Calculated properties

Crystal, Space group, Case, Method, Remark, Result, measured
Nb₂V₄O₉ (niobium vanadium oxide), "P3c1, #158", -, r2SCAN+U with independent particles and r2SCAN+U's gap, -, polarization anisotropy of the absorption onset 0.05 eV; ion-clamped dielectric constant within the independent-particle approximation (IPA) 10.82; α at λ = 589 nm 37.97 per μm; theoretical maximum solar cell efficiency for a film 30 nm thick 10.1 %, -
PdTe4, Pmna, -, r2SCAN+rVV10, -, shear modulus 11 GPa; E 31 GPa, -
YTiRuO6, P21/c, -, r2SCAN meta-GGA, without LO-TO splitting, highest phonon wavenumber at q = 0 (without LO–TO splitting) 802 cm^-1, -
MgCdSb4, F222, temperature: 300, r2SCAN+rVV10, -, "κL along the highest-κ direction at 300 K (r2SCAN, BTE) 2.91 W/m·K; average LTC at 300 K excluding isotope scattering, from r2SCAN Boltzmann transport calculations 2.39 W/m·K; Γ_4ph/Γ_total of heat-carrying phonons at 300 K (r2SCAN, BTE) 14.0 %; phonon MFP at 50% of cumulative κL at 300 K from the Boltzmann transport equation with r2SCAN 48.4 nm; aa component of the lattice thermal conductivity tensor at 300 K (BTE with r2SCAN force constants) 1.68 W/m·K; b-axis κl at T = 300 K obtained by solving the BTE with the r²SCAN functional 2.51 W/m·K", -
Se₈S, "C2, #5", "wavelength: 580, thickness: 500, diameter: 5, bias: 0, gap: HSE06, bands: semilocal, shift: 0.2", "a photodiode's simulation (drift-diffusion from r2SCAN+rVV10 and HSE06, with an input set by hand)", with an input set by hand, quantum efficiency η at λ = 580 nm 95 %, -
CuScS2, P3m1, temperature: 300, "Boltzmann equation in PET-MAD, on a structure that the potential relaxed and DFT didn't", -, "off-diagonal fraction κOD/κL at 300 K (phonon Boltzmann transport, MLFF) 3.23 %; Γ_4ph/Γ_total of heat-carrying modes (300 K, BTE, ML potential) 10.8 %; thermal-conductivity-weighted median phonon mean free path at 300 K from the BTE with a machine-learning interatomic potential 46.5 nm; aa component of the lattice thermal conductivity tensor at 300 K (phonon Boltzmann equation, ML interatomic potential) 4.81 W/m·K; κ_lat along the b axis at 300 K from the phonon Boltzmann equation with a machine-learned potential 4.81 W/m·K; lattice contribution to the c-axis thermal conductivity at 300 K from Boltzmann transport theory with a machine learning potential (MLP) 3.72 W/m·K", -
TiZn4, R-3m, -, r2SCAN meta-GGA, -, mean atomic volume 15 A^3/atom, -
Ti₄Ge₃SiO₁₆, "P4̄2m, #111", temperature: 300, HSE06 hybrid DFT, -, c-axis κl at T = 300 K obtained by solving the BTE at the HSE06 level 15.15 W/m·K, -
LiMnAlF₆ (lithium manganese aluminum fluoride), "P4₂nm, #102", temperature: 300, "Boltzmann equation in PET-OMat, on a structure that the potential relaxed and DFT didn't", -, "MLIP-BTE ⟨κ_lat⟩ at 300 K 2.32 W/m·K; BTE-calculated κ_latt in the direction of easiest heat flow at 300 K (ML interatomic potential) 2.46 W/m·K; lattice thermal conductivity along the least conductive direction at 300 K (BTE, machine-learned potential) 2.05 W/m·K; κph anisotropy ratio (max/min, 300 K, MLFF + BTE) 1.20; isotopically pure mean κL at 300 K (MLIP, BTE) 2.32 W/m·K; average phonon linewidth-to-frequency ratio at 300 K from the Boltzmann transport equation with a machine-learned interatomic potential 6.96 %", -
RbIrNbO6, P2, -, r2SCAN meta-GGA, -, mean atomic volume 15 A^3/atom, -
CaTeO3, P63mc, -, r2SCAN meta-GGA, -, clamped-ion permittivity ε∞ computed with the r2SCAN functional 3.01, -
Ti₆BN₅, "C2/m, #12", -, "a learned potential, on a structure that the potential relaxed and DFT didn't", -, "equilibrium volume V0 from ML force field relaxation only (no DFT relaxation) 9.65 A^3/atom; MLIP formation energy (MLIP-relaxed structure, no DFT relaxation) -1.588 eV per atom; MLP-predicted formation energy with respect to competing phases for a structure relaxed by the MLP only, without DFT 76 meV per atom", -
BaOs₂Si₂ (barium osmium silicide), "Fddd, #70", gap: HSE06, "Meep, on r2SCAN", -, mask-induced best-focus difference between two pitches 5.2 nm; dense-line contrast of the mask 97.4 %, -
ZnMoN₂ (zinc molybdenum nitride), "P6₃mc, #186", -, r2SCAN meta-GGA, -, net magnetization 0.0 Bohr magnetons per atom, -
LiSnBi3, R-3m, -, r2SCAN+rVV10, -, mean atomic volume 31 A^3/atom, -
rocksalt AlN, -, -, r2SCAN meta-GGA, -, incompressibility 276 GPa, "bulk modulus 295 GPa (powder, diamond anvil cell equation of state)"
WMoO₆ (tungsten molybdenum oxide), "P1̄, #2", NM calculation, r2SCAN meta-GGA, -, calculated minimum vertical gap between the valence and conduction bands 1.97 eV, -
HgB₂Se₂, "R3̄m, #166", -, "HSE06 with spin-orbit coupling where it matters, at 300 K", -, conduction-band DOS effective mass from HSE06 0.40 m0, -
YCrO₄F, "C2/m, #12", -, "HSE06 with independent particles, at long wavelengths", -, "HSE06 independent-particle birefringence in the long-wavelength limit 0.113; static refractive index (HSE06, independent-particle approximation) 1.92", -
GdAlSiO, "R3̄m, #166", -, r2SCAN meta-GGA, -, mean atomic volume 18 A^3/atom, -
La₂Zr₂O₅S₂, "I4/mmm, #139", temperature: 300, r2SCAN meta-GGA, -, "κL along the highest-κ direction at 300 K (r2SCAN, BTE) 9.45 W/m·K; average LTC at 300 K excluding isotope scattering, from r2SCAN Boltzmann transport calculations 7.70 W/m·K; Γ_4ph/Γ_total of heat-carrying phonons at 300 K (r2SCAN, BTE) 5.0 %; phonon MFP at 50% of cumulative κL at 300 K from the Boltzmann transport equation with r2SCAN 56.6 nm; aa component of the lattice thermal conductivity tensor at 300 K (BTE with r2SCAN force constants) 9.45 W/m·K; b-axis κl at T = 300 K obtained by solving the BTE with the r²SCAN functional 9.45 W/m·K", -
NaTaO₂ (sodium tantalum oxide), "P6₃/mmc, #194", temperature: 300, "Boltzmann equation in PET-MAD, on a structure that the potential relaxed and DFT didn't", -, "MLIP-BTE ⟨κ_lat⟩ at 300 K 44.96 W/m·K; BTE-calculated κ_latt in the direction of easiest heat flow at 300 K (ML interatomic potential) 63.05 W/m·K; lattice thermal conductivity along the least conductive direction at 300 K (BTE, machine-learned potential) 8.79 W/m·K; κph anisotropy ratio (max/min, 300 K, MLFF + BTE) 7.17; isotopically pure mean κL at 300 K (MLIP, BTE) 44.98 W/m·K; average phonon linewidth-to-frequency ratio at 300 K from the Boltzmann transport equation with a machine-learned interatomic potential 0.86 %", -
stolzite (PbWO₄), -, -, r2SCANh, -, clamped-ion dielectric permittivity ε(∞) 4.39; frequency of the lowest-lying optic mode at the zone centre 60 cm^-1; frequency of the highest optical mode at the Γ point (LO–TO splitting included) 936 cm^-1, "electronic permittivity 4.3 (single crystal, in the basal plane, 293 K, infrared reflectivity oscillator fit)"
Pt₂TiO₆ (platinum titanium oxide), "P4₂/mnm, #136", -, "r2SCAN, Reuss's bound at 300 K", -, r2SCAN Reuss-averaged bulk modulus at 300 K 246.0 GPa, -